Computed values

Calculations on HfNa2BaSe4 (space group I-42m) with DFT-LDA yield a hole mass (harmonic mean over directions) of 0.898 m_e.
Calculations on CdLiBN2 (space group I-4m2) (in the LiMgBN2 lattice) with r2SCAN meta-GGA yield a hole mass (harmonic mean over directions) of 0.849 m_e, an elastic constant C11 of 122.4 GPa, an elastic constant C12 of 174.3 GPa, an elastic constant C13 of 157.9 GPa and an elastic constant C33 of 221.1 GPa.
With GGA-PBEsol, we obtain for KAg2AsCl6 (space group R-3) (remark: doubtful) a hole mass (harmonic mean over directions) of 2.598 m_e.
Calculations on Pb2HfSrO6 (space group F-43m) with GGA-PBEsol (remark: doubtful) yield a hole mass (harmonic mean over directions) of 1.461 m_e.
Calculations on barium fluosilicate (space group R-3) with GGA-PBEsol (remark: doubtful) yield a hole mass (harmonic mean over directions) of 3.700 m_e.
Calculations on indium pyrosilicate (space group Fd-3m) (+3.6% shear, axes [001] and [110]) with GGA-PBEsol (remark: doubtful) yield a hole mass (harmonic mean over directions) of 1.628 m_e.
Calculations on TlHBr2 (space group I4/mcm) (+3% shear, axes [110] and [001]) with TASK yield a hole mass (harmonic mean over directions) of 0.737 m_e.
Calculations on beta-oxygen with r2SCAN+rVV10 yield a hole mass (harmonic mean over directions) of 3.632 m_e and a largest spin moment on one atom of 0.832 μB.
Calculations on wolframite-type gallium orthotantalate with r2SCAN meta-GGA (remark: doubtful) yield a hole mass (harmonic mean over directions) of 2.110 m_e.
Calculations on SnGe3Se3Te (space group Pm) (+3.38% shear, axes [010] and [100]) with r2SCAN+rVV10 yield a hole mass (harmonic mean over directions) of 0.384 m_e, an energy relative to the unstrained cell of 3.340 meV/atom and a shear stress of 1.212 GPa.
With GGA-PBEsol, we obtain for AlCdAgTe3 (space group Cm) (+1.6% biaxial strain parallel to (001), zero out-of-plane strain) (remark: doubtful) a hole mass (harmonic mean over directions) of 0.148 m_e.
Calculations on LuSbO4 (space group I4_1/amd) with MS-PBEl (remark: doubtful) yield a hole mass (harmonic mean over directions) of 0.944 m_e.
Calculations on PuRb2Cl6 (space group P-3m1) with HISS yield a hole mass (harmonic mean over directions) of 3.449 m_e and a largest spin moment on one atom of 3.931 μB.
With vdW-DF, we obtain for strontium molybdate(VI) (space group C2/c) (in the HgMoO4 lattice) a hole mass (harmonic mean over directions) of 1.758 m_e.
Calculations on Al3In3P2As4 (space group P3m1) (biaxially strained by -1.5% in the (0001) plane) with r2SCAN meta-GGA yield a hole mass (harmonic mean over directions) of 0.220 m_e, an energy relative to the unstrained cell of 5.355 meV/atom and a mean in-plane stress, positive in tension of -2.346 GPa.
Calculations on B6AlPSb6 (space group Imm2) with r2SCAN meta-GGA yield a hole mass (harmonic mean over directions) of 0.200 m_e.
With GGA-PBEsol, we obtain for tetragonal thallium monosulfide (space group I4/mcm) (remark: doubtful: the gap is so narrow that the bands may be inverted) a hole mass (harmonic mean over directions) of 0.468 m_e. Experimentally, it has a hole mass of 0.11 m_e (tetragonal, density-of-states).
Calculations on C2H7N3Se2 (space group P-1) with r2SCAN+D3(BJ) (remark: doubtful: two programs disagree under rVV10) yield a hole mass (harmonic mean over directions) of 2.745 m_e.
Calculations on MnCuO2 (space group P-1) (biaxially strained by +2% in the (001) plane) with r2SCAN meta-GGA yield a hole mass (harmonic mean over directions) of 2.060 m_e, a largest spin moment on one atom of 3.727 μB and a mean in-plane stress, positive in tension of 3.932 GPa. Experimentally, unstrained MnCuO2 (triclinic low-temperature crednerite (C-1 setting), P-1) has an ordered moment of 3.03 μB (for Mn, 4 K, neutron powder diffraction).
With GGA-PBEsol, we obtain for Cd2Zn2S2SeTe (space group Aem2) a hole mass (harmonic mean over directions) of 0.453 m_e, a median energy of the optical transitions of 4.896 eV and an energy relative to the C2 order of 7.277 meV/atom.
Calculations on Ga3Al5PAs7 (space group R3m) (at 3 GPa) with GGA-PBEsol yield a hole mass (harmonic mean over directions) of 0.228 m_e.
With r2SCAN+D3(BJ), we obtain for MgSn3O4 (space group I4mm) (on the lattice of CdSn3O4) a hole mass (harmonic mean over directions) of 1.166 m_e.
With r2SCAN+rVV10, we obtain for Pb2GeCl6 (space group R-3m) a hole mass (harmonic mean over directions) of 1.641 m_e, a shear modulus (Hill average) of 8.39 GPa, a Young's modulus (Hill average) of 21.88 GPa and a Poisson's ratio (Hill average) of 0.303.
Calculations on CaBiSe2Br (space group C2/m) (+1.5% biaxial strain in the (001) plane) with N12 yield a hole mass (harmonic mean over directions) of 3.371 m_e.